Calculated properties

Compound	Symmetry	experiment	Functional	Volume [Å³ per atom]
rhombohedral La-Cd compound LaCd	R-3m	LaCd (Pm-3m): volume = 29.66 Å³/atom (diffraction)	PET-MAD-S 1.6 (machine-learned potential)	30.1